{"compound": "Al6InN7", "space_group": "No. 160", "system": "uniaxial strain ∥ [0001]: +1%, transverse dimensions constant", "method": "HSE06", "calculated band gap [eV]": 2.4}
{"compound": "Ti2Ag5Au", "space_group": "Cmmm", "method": "PBEsol", "calculated band gap [eV]": 0.0}
{"compound": "Al5AsSb4", "space_group": "No. 160", "system": "uniaxial strain ε = +2% along [1-100]", "method": "mBJ", "calculated band gap [eV]": 0.9}
{"compound": "Ca2Cu3Sn", "space_group": "R-3m", "system": "on the lattice of Ca2Pt3Sn", "method": "MS2", "calculated band gap [eV]": 0.0}
{"compound": "CaSr2O3", "space_group": "No. 164", "method": "DD-r²SCANH", "calculated band gap [eV]": 6.2}
{"compound": "1T-HfSe2", "space_group": "P-3m1", "system": "+0.5% uniaxial strain along [0001]", "experiment": "unstrained HfSe2 (1T octahedral layered, P-3m1): band gap 1.13 eV", "method": "HSE06+D3(BJ)", "calculated band gap [eV]": 1.2}
{"compound": "CuAu2BiIn", "space_group": "P3m1", "method": "r²SCAN", "calculated band gap [eV]": 0.0}
{"compound": "HfZrIn", "space_group": "P4/nmm", "method": "r²SCAN", "calculated band gap [eV]": 0.0}
{"compound": "SnGeO4", "space_group": "No. 119", "system": "at 10 gigapascals", "method": "HSE06", "calculated band gap [eV]": 3.7}
{"compound": "GaSb", "experiment": "band gap 0.68 eV (zinc-blende, direct)", "method": "GW (G0W0@r²SCAN)", "calculated band gap [eV]": 0.9}
{"compound": "SnTi4AgC2", "space_group": "No. 187", "system": "with the lattice vectors of MgTi4SnC2", "method": "r²SCAN", "calculated band gap [eV]": 0.0}
{"compound": "TiTe", "space_group": "No. 62", "system": "with the lattice vectors of ZrTe", "method": "PBEsol+SOC", "calculated band gap [eV]": 0.0}
{"compound": "rock-salt BaTe", "space_group": "Fm-3m", "method": "r²SCANh", "calculated band gap [eV]": 2.5}
{"compound": "HfSiC2", "space_group": "No. 26", "system": "biaxially strained by -1.2% in the (001) plane", "method": "HSE06", "calculated band gap [eV]": 1.0}
{"compound": "Ta2Tl", "space_group": "I4/mmm", "method": "HSE06", "calculated band gap [eV]": 0.0}
{"compound": "In4CuAu", "space_group": "No. 97", "method": "SCAN+rVV10", "calculated band gap [eV]": 0.0}
{"compound": "V4Au", "space_group": "I4/m", "method": "optB86b-vdW", "calculated band gap [eV]": 0.0}
{"compound": "Ca2SrBaN8", "space_group": "No. 3", "method": "HSE06", "calculated band gap [eV]": 0.0}
{"compound": "Na2KP", "space_group": "No. 59", "system": "biaxially strained by +0.75% in the (001) plane", "method": "LDA", "calculated band gap [eV]": 0.2}
{"compound": "InRbO2", "space_group": "No. 166", "system": "uniaxial strain ε = +1.5% along [0001]", "method": "HSE06", "calculated band gap [eV]": 3.6}
{"compound": "orthorhombic RuB2", "experiment": "band gap 0 eV (orthorhombic layered, puckered boron honeycomb, metallic, no gap)", "method": "WC", "calculated band gap [eV]": 0.0}
{"compound": "InZrY2N", "space_group": "No. 123", "method": "r²SCAN+rVV10", "calculated band gap [eV]": 0.0}
{"compound": "VGaF6", "space_group": "R-3", "system": "+0.75% biaxial strain in the (0001) plane", "method": "HSE12s", "calculated band gap [eV]": 5.0}
{"compound": "HgCd4S4Te", "space_group": "No. 119", "method": "HSE06", "calculated band gap [eV]": 1.1}
{"compound": "Ba2Sb", "space_group": "No. 225", "method": "HSE06", "calculated band gap [eV]": 0.0}
{"compound": "Sc2Te", "space_group": "I4/mmm", "system": "+3% biaxial strain in the (001) plane, other dimensions held", "method": "BEEF-vdW", "calculated band gap [eV]": 0.0}
{"compound": "Ga3InP3As", "space_group": "No. 38", "system": "uniaxial strain ∥ [001]: +1%, transverse dimensions constant", "method": "SCAN", "calculated band gap [eV]": 1.0}
{"compound": "PbSe2", "space_group": "No. 140", "method": "M08-SO", "calculated band gap [eV]": 2.1}
{"compound": "Zn3MgS4", "space_group": "No. 215", "experiment": "Zn0.75Mg0.25S (alloy, P63mc): band gap 3.95 eV (film, 300 K, optical transmission)", "method": "HSE06", "calculated band gap [eV]": 3.5}
{"compound": "YSc4N5", "space_group": "No. 87", "method": "LDA", "calculated band gap [eV]": 0.0}
{"compound": "Ga7PAs6", "space_group": "No. 119", "method": "HSE06", "calculated band gap [eV]": 1.5}
{"compound": "AlTl2La3", "space_group": "No. 12", "method": "HSE03", "calculated band gap [eV]": 0.0}